DFT results

Ba7Br2Cl12 (P-6) was studied in r2SCAN+rVV10 (remark: without LO-TO splitting), where its highest zone-center phonon frequency equals 218 cm-1.
Within r2SCAN+rVV10, Mo3Te2Se4 (P-6m2, No. 187) (remark: without LO-TO splitting) is found to have a highest zone-center phonon frequency of 347 cm-1.
Within r2SCAN, calcium hexafluorotitanate (CaTiF6) (Fm-3m, No. 225) (remark: has imaginary modes; without LO-TO splitting) is found to have a highest zone-center phonon frequency of 654 cm-1.
HoHSe (P-6m2, No. 187) was studied in r2SCAN (remark: without LO-TO splitting), where its highest zone-center phonon frequency equals 1105 cm-1.
Experimentally, Pr2O3 (P-3m1) has a highest zone-centre phonon of 413 cm⁻¹ (single crystal, Raman spectroscopy). Within r2SCAN, praseodymium(III) oxide (Pr2O3) (Ia-3, No. 206) (remark: without LO-TO splitting) is found to have a highest zone-center phonon frequency of 538 cm-1.
alpha-quartz-type gallium arsenate was studied in r2SCAN (remark: without LO-TO splitting), where its highest zone-center phonon frequency equals 958 cm-1.
La2Pt2O5 (P42/m) was studied in r2SCAN (remark: without LO-TO splitting), where its highest zone-center phonon frequency equals 593 cm-1.
cesium ruthenate (Cs2RuO4) (Pnma, No. 62) was studied in r2SCAN (remark: without LO-TO splitting), where its highest zone-center phonon frequency equals 846 cm-1.